Computed values

- MnTaO2N (Cc): hybrid DFT (HSE06) calculated smallest valence-to-conduction band separation at the same k-point 2.81 eV
- α-magnesium orthosilicate: hybrid DFT (HSE06) calculated smallest valence-to-conduction band separation at the same k-point 6.78 eV [lab value: optical gap = 7.5 eV (forsterite, single crystal, onset of absorption, possibly excitonic, band gap may be higher, optical transmission)]
- LiSc2Ti2N5 (P41): hybrid DFT (HSE06) calculated smallest valence-to-conduction band separation at the same k-point 1.85 eV, density 4.29 g cm⁻³
- YBiO4 (P2/c): hybrid DFT (HSE06) calculated smallest valence-to-conduction band separation at the same k-point 2.26 eV, calculated band gap in the presence of spin-orbit coupling 2.24 eV
- Cs2CaH2Cl2 (I4/mmm): hybrid DFT (HSE06) calculated smallest valence-to-conduction band separation at the same k-point 5.30 eV
- orthorhombic BiSbSe3: hybrid DFT (HSE06) calculated smallest valence-to-conduction band separation at the same k-point 1.45 eV, calculated band gap in the presence of spin-orbit coupling 1.00 eV
- Li2BaO2 (P4/mbm): hybrid DFT (HSE06) calculated smallest valence-to-conduction band separation at the same k-point 3.92 eV, calculated band gap in the presence of spin-orbit coupling 3.82 eV, density 4.33 g cm⁻³, E_hull (compound itself excluded from the hull) 105 meV per atom
- LiScTi2N4 (C2/m): hybrid DFT (HSE06) calculated smallest valence-to-conduction band separation at the same k-point 0.63 eV, density 4.31 g cm⁻³, E_hull (compound itself excluded from the hull) 20 meV per atom
- rubidium perchlorate (I41/amd): hybrid DFT (HSE06) calculated smallest valence-to-conduction band separation at the same k-point 7.77 eV
- fergusonite yttrium niobate (C2/c): hybrid DFT (HSE06) calculated smallest valence-to-conduction band separation at the same k-point 5.45 eV, calculated band gap in the presence of spin-orbit coupling 5.28 eV, density 5.56 g cm⁻³, E_hull (compound itself excluded from the hull) -99 meV per atom [lab value: optical gap = 4.4 eV (luminescence excitation spectrum), band gap = 4.55 eV (monoclinic fergusonite, powder, UV-vis diffuse reflectance), density = 5.52 g/cm³]
- PbSc2O4 (Pnma): hybrid DFT (HSE06) calculated smallest valence-to-conduction band separation at the same k-point 3.95 eV, calculated band gap in the presence of spin-orbit coupling 3.26 eV
- GaAlS3 (Cc): hybrid DFT (HSE06) calculated smallest valence-to-conduction band separation at the same k-point 3.45 eV
- MgVO3 (P-1): hybrid DFT (HSE06) calculated smallest valence-to-conduction band separation at the same k-point 3.05 eV
- Nb4MoTe4 (I4/m): r2SCAN+rVV10 calculated smallest valence-to-conduction band separation at the same k-point 0.42 eV
- Y2AlO4Cl (Pbcm): hybrid DFT (HSE06) calculated smallest valence-to-conduction band separation at the same k-point 6.16 eV
- SrBi2S4 (Pnma): hybrid DFT (HSE06) calculated smallest valence-to-conduction band separation at the same k-point 2.08 eV, density 5.99 g cm⁻³, E_hull (compound itself excluded from the hull) 15 meV per atom
- magnesium gallate (P-3m1): r2SCAN+rVV10 calculated smallest valence-to-conduction band separation at the same k-point 1.91 eV
- Bi2Sn2Se5 (P21/m): hybrid DFT (HSE06) calculated smallest valence-to-conduction band separation at the same k-point 1.00 eV
- Ba3Y2O5F2 (I4/mmm): hybrid DFT (HSE06) calculated smallest valence-to-conduction band separation at the same k-point 5.22 eV, calculated band gap in the presence of spin-orbit coupling 5.17 eV
- lithium metaborate (P3121): hybrid DFT (HSE06) calculated smallest valence-to-conduction band separation at the same k-point 9.79 eV [lab value: LiBO2 (P21/c): optical gap = 7.56 eV (vacuum-UV transmission cutoff)]
- iridium(III) sulfate (P21/c): hybrid DFT (HSE06) calculated smallest valence-to-conduction band separation at the same k-point 3.80 eV, calculated band gap in the presence of spin-orbit coupling 3.73 eV, density 5.48 g cm⁻³, E_hull (compound itself excluded from the hull) 12 meV per atom
- neodymium dioxymonocyanamide (P-3m1): hybrid DFT (HSE06) (remark: 4f levels left out) calculated smallest valence-to-conduction band separation at the same k-point 4.98 eV
- Pb2BiO2I2F (P4/nmm): hybrid DFT (HSE06) calculated smallest valence-to-conduction band separation at the same k-point 0.98 eV
- MgZnTe2 (I-42d): hybrid DFT (HSE06) calculated smallest valence-to-conduction band separation at the same k-point 2.79 eV, calculated band gap in the presence of spin-orbit coupling 2.50 eV